First-principles data

Within r²SCAN-L, Hf5Te8 (C2/m) is found to have a density of electronic states g(E) within roughly 0.4 eV on either side of the Fermi level of 0.487 states/eV per atom. Mg8Rh2Au (C2/m) was studied in BEEF-vdW, where its density of electronic states g(E) within roughly 0.4 eV on either side of the Fermi level equals 0.358 states/eV per atom. Within PBEsol, a Cd-on-In substitution in BaAu2InBi (I-4m2) (1-in-5 replacement) is found to have a density of electronic states g(E) within roughly 0.4 eV on either side of the Fermi level of 0.467 states/eV per atom. Within r²SCAN+SOC, a Si-on-Ga substitution in Ba2Pt3Ga (Pmm2) (1-in-4 replacement) is found to have a density of electronic states g(E) within roughly 0.4 eV on either side of the Fermi level of 0.481 states/eV per atom. Within HSEsol, a Ga-on-Al substitution in chalcopyrite lithium aluminum telluride (1-in-16 replacement) is found to have a theoretical largest gap near EF of 2.925 eV and a theoretical E_gap (HOMO-LUMO) of 2.925 eV. Within r²SCAN-L, a neutral Ti vacancy (site 4 of 4) in Ti3Se5 (P-1) (Ti-rich limit, 32-atom supercell) (remark: doubtful: it includes the strain energy of another functional's geometry) is found to have a defect formation enthalpy ΔHf of 3.2 eV. Within vdW-DF, As substituting for S (site 1 of 2) in SnPtS2Te2 (P3m1) (1 in 8) (remark: doubtful: it includes the strain energy of another functional's geometry) is found to have a substitution energy E_sub of 1.2 eV. Within PBEsol, a neutral Sc vacancy (next to 1 Au and 6 Ga) in Sc4AuGa3 (Pmm2) (32-atom simulation cell) is found to have a density of electronic states g(E) within roughly 0.4 eV on either side of the Fermi level of 0.802 states/eV per atom. Within LDA, α-quartz silica is found to have a cell volume per atom of 12 Å³/atom. In experiments on it, the volume is 12.55 Å³/atom (diffraction). A Sn-on-Mg substitution in CaMgCu (P21/c) (1-in-8 replacement) was studied in SevenNet-0 (machine-learned potential), where its substitution energy E_sub equals -1.0 eV. Within HISS, the CdHg2SSe2(100) surface (Cmc21) (film thickness 12.8 Å) is found to have a theoretical band gap Eg of 1.9 eV. HfZr5N5 (C2/m) was studied in r2SCAN, where its theoretical band gap Eg equals 0.0 eV. the Ba3In2As4(010) surface (C2/m) (film thickness 8.8 Å) was studied in HSE06, where its valence band maximum below the vacuum level equals 4.1 eV. Within r²SCAN+D4, the (001) surface of LaGa3 (C2/m) (6.9 Å film) is found to have a density of electronic states g(E) within roughly 0.2 eV on either side of the Fermi level of 0.622 states/eV per atom. Within r2SCAN, the LuCuAs2(100) surface (P4/nmm) (film thickness 5.7 Å) is found to have a work function of 4.6 eV. Within PBEsol, the TlCdAsBr6(11-20) surface (P312) (film thickness 10.4 Å) is found to have a valence band maximum below the vacuum level of 6.6 eV. AgAl4InSe8 (P-42m) was studied in WC, where its cell volume per atom equals 25 Å³/atom. Within BEEF-vdW, Ge substituting for Al (next to 6 Al, 1 Cu, 1 Pt and 4 W) in W4PtCuAl10 (Fmmm) (1 in 20) is found to have a density of electronic states g(E) within roughly 0.4 eV on either side of the Fermi level of 0.318 states/eV per atom. Within PBEsol, the CsAgCdTe2(100) surface (I-4m2) (film thickness 6.8 Å) is found to have a theoretical band gap Eg of 0.2 eV. A Cd-on-Zn substitution in Mg6IrZn (I4/mmm) (1-in-9 replacement) was studied in r2SCAN, where its substitution energy E_sub equals 0.1 eV. Within vdW-DF3-opt1, the Ti3TaIn2C2(11-20) surface (P3m1) (film thickness 4.7 Å) is found to have a density of electronic states g(E) within roughly 0.2 eV on either side of the Fermi level of 0.760 states/eV per atom. A Ge-on-Ga substitution in gallium(II) sulfide (R-3m) (1-in-14 replacement) was studied in HSE06+D3(BJ) (remark: doubtful: it includes the strain energy of another functional's geometry), where its substitution energy E_sub equals 2.4 eV. Within AM05, a Ge-on-Al substitution in LaZn2Al2 (I4/mmm) (1-in-10 replacement) (remark: doubtful: it includes the strain energy of another functional's geometry) is found to have a substitution energy E_sub of -0.1 eV. AgInGa2 (P4/mmm) was studied in LDA, where its density of electronic states g(E) within roughly 0.4 eV on either side of the Fermi level equals 0.360 states/eV per atom.